DFT results

Formula & Space group & System & Method & Result & experiment \\
\hline
monoclinic HBO2 & C2 & - & DFT-r2SCAN & volume 7 Å3/atom & HBO2 (P21/c): volume 8.87 Å³/atom (diffraction) \\
tetragonal Pt2TeBr2 & I-4m2 & - & DFT-HSE06 & theoretical min. direct gap 2.21 eV & - \\
rhombohedral IrLi & R3m & - & DFT-r2SCAN & ρ 12.48 g/cc; energy above the convex hull of competing phases 25 meV atom⁻¹; cohesive energy 4.61 eV atom⁻¹; electronic DOS g(EF) 0.60 per eV per atom & - \\
orthorhombic Rb2Se & Pnma & temperature: 300 & DFT-r2SCAN & lattice thermal conductivity along the most conductive direction at 300 K (BTE, r2SCAN) 0.53 W/(m K); smallest principal value of the lattice thermal conductivity tensor at 300 K from the Boltzmann transport equation with r²SCAN 0.46 W/(m K); lattice thermal conductivity anisotropy ratio κ_max/κ_min at 300 K (BTE, r2SCAN) 1.15; lattice contribution to the thermal conductivity at 300 K (directional average, single isotope per element, r2SCAN + BTE) 0.49 W/(m K); mode-averaged phonon linewidth normalized by frequency at 300 K with the r2SCAN meta-GGA 7.1 %; off-diagonal share of κ_lat at 300 K with the r2SCAN meta-GGA 31 % & - \\